Simulation summary

crystal  symmetry  case  measured  theory  remark  result
Hg$_{2}$NiCo  P4/mmm  -  -  HISS  not the ground state  DOS within ~0.2 eV of E$_{F}$ 0.301 states/eV per atom; spin polarization near the Fermi level 0.87 %; largest single-site spin moment (m$_{max}$) 1.958 μB
Si$_{2}$N$_{2}$O  Cmc2$_{1}$  -  volume 11.82 Å³/atom (diffraction)  r2SCAN+D3(BJ)-ATM  -  average volume per atom 11.8 Å³ per atom
MgScCo3Ni  R3m  -  -  PET-OMat-S (machine-learned potential)  -  formation energy from the elements -0.26 eV atom⁻¹
Zn$_{2}$PdNiAs$_{2}$  P$\bar{4}$m2  uniaxial [100] strain of +1.5%  -  WC  -  DOS within ~0.2 eV of E$_{F}$ 0.340 states/eV per atom; strain energy 0.316 meV per atom; longitudinal stress in uniaxial tension (+) or compression (−) 0.797 GPa
Rh2ZnIn  P4/mmm  +2% biaxial strain in the (110) plane  -  GGA-PBEsol  -  frequency of the lowest Γ-point optical mode (negative values denote imaginary frequencies) 113.2 cm^-1
B2 RuTi  Pm$\bar{3}$m  -  -  r²SCAN  without LO-TO splitting  highest-frequency Γ mode without LO–TO splitting 228 cm^-1
tetragonal perovskite HfSrO$_{3}$  -  +1.5% (100) biaxial strain  -  r²SCAN  -  frequency of the lowest Γ-point optical mode (negative values denote imaginary frequencies) -66.36 cm^-1; mean high-frequency relative permittivity 4.083; mean long-wavelength refractive index 2.021
TlNa$_{2}$KBrCl$_{3}$  Pm  -  -  HSE  -  calculated energy gap 4.50 eV